Calculations on Li2Ga (Cmcm, No. 63) with PET-OMAD-S (machine-learned potential) yield a formation energy from the elements of -0.31 eV per atom. In the lab, it shows a formation enthalpy of -73.8 kJ/mol (by direct reaction calorimetry). With optB88-vdW, we obtain for BaSrHfZrO6 (Pmmm, No. 47) a formation energy from the elements of -3.76 eV per atom. Calculations on PdCd3 (Pm-3m, No. 221) with GGA-PBE (remark: doubtful: it includes the strain energy of another functional's geometry) yield a formation energy from the elements of -0.20 eV per atom. Calculations on tetragonal InTe (I4/mcm) with MACE-MPA-0 (machine-learned potential) yield a formation energy from the elements of -0.32 eV per atom. As measured, InTe (I4/mcm) has a formation enthalpy of -17.2 kcal/mol (298 K). Calculations on PdNiGeSi (P21/m, No. 11) with GGA-PBE (remark: doubtful: it includes the strain energy of another functional's geometry) yield a formation energy from the elements of -0.38 eV per atom. Calculations on Al6SbP2As3 (P31m, No. 157) with PET-OMAD-S+D3(BJ) (machine-learned potential) yield a formation energy from the elements of -0.34 eV per atom. With SevenNet-l3i5 (machine-learned potential), we obtain for Ag8SO3 (F-43m) a formation energy from the elements of -0.03 eV per atom. With GGA-PBEsol, we obtain for Ga3PAsSb (Cm) a formation energy from the elements of -0.25 eV per atom. With GGA-PBEsol, we obtain for ThCr2Si2-type BaRh2As2 a formation energy from the elements of -0.81 eV per atom. With GGA-PBEsol, we obtain for RuPt2NiAl4 (Pmmm, No. 47) a formation energy from the elements of -0.84 eV per atom. With PBEsol+D3(BJ), we obtain for SnGe2Si7C2 (Cm) (remark: doubtful: it includes the strain energy of another functional's geometry) a formation energy from the elements of 0.27 eV per atom. With MACE-MPA-0 (machine-learned potential), we obtain for IrPd2Ni5Si8 (Pm, No. 6) a formation energy from the elements of -0.53 eV per atom. Calculations on WMoTe4 (Pm, No. 6) with PBE+D3(BJ) yield a formation energy from the elements of -0.16 eV per atom. Calculations on hexagonal cadmium sulphide with PET-OMat-S (machine-learned potential) yield a formation energy from the elements of -0.65 eV per atom. In experiments on it, the formation enthalpy is -162 kJ/mol (α (hexagonal), 298 K). Calculations on Sr2TiSnO6 (Fm-3m) with SevenNet-0 (machine-learned potential) yield a formation energy from the elements of -2.71 eV per atom. Calculations on InGa3Al2N6 (P3m1, No. 156) with GGA-PBEsol (remark: doubtful: it includes the strain energy of another functional's geometry) yield a formation energy from the elements of -0.76 eV per atom. Calculations on ScInGa2O6 (Cm) with MACE-MPA-0+D3(BJ) (machine-learned potential) yield a formation energy from the elements of -2.34 eV per atom. Calculations on a sheet of BiSbS3 (R3m, No. 160) (1 layer) with PBE+D3 (remark: doubtful: it includes the strain energy of another functional's geometry) yield a formation energy from the elements of -0.31 eV per atom. With GGA-PBE, we obtain for TaMo4 (Fmmm, No. 69) (remark: doubtful: it includes the strain energy of another functional's geometry) a formation energy from the elements of -0.03 eV per atom. Calculations on Zn4SeS3 (P-43m, No. 215) with PBE+D3 yield a formation energy from the elements of -0.84 eV per atom. Calculations on Sn5SiC6 (P31m) with PBE+D3 (remark: doubtful: it includes the strain energy of another functional's geometry) yield a formation energy from the elements of 0.61 eV per atom. Calculations on diiron boride (Fe2B) (I4/mcm, No. 140) with GGA-PBE (remark: doubtful: it includes the strain energy of another functional's geometry) yield a formation energy from the elements of -0.27 eV per atom. Measurements on it find a formation enthalpy of -71.2 kJ/mol (tetragonal). With r²SCAN+D3(BJ), we obtain for a sheet of W2MoReS8 (Pm, No. 6) (1 layer) a formation energy from the elements of -0.78 eV per atom. With LDA, we obtain for Sc2InAl2N5 (C2/m, No. 12) (remark: doubtful: it includes the strain energy of another functional's geometry) a formation energy from the elements of -1.50 eV per atom.